Simulation summary

Compound & Symmetry & Case & Method & Remark & Result & measured \\
\hline
LiGaSSe & Pmn21 & (100) surface, 7.8 Å film & PET-OMat-S (machine-learned potential) & - & surface energy γ 0.22 J m-2 & - \\
3R-WS2 & R3m & ultrathin sheet, 2 layers & HSE06@PBE & doubtful & ionization potential (IP) 5.41 eV & WS2 (R3m): ionisation energy 5.74 eV (film, 1 layer) \\
Ta2AsP & Imm2 & - & PBE & - & lattice constant a 3.379 Å; b 3.420 Å; c 11.60 Å & - \\
GaN & - & (10-10) surface slab, about 11 Å thick, with Al for the outermost Ga & vdW-DF-cx & - & ionization potential (IP) 5.44 eV & - \\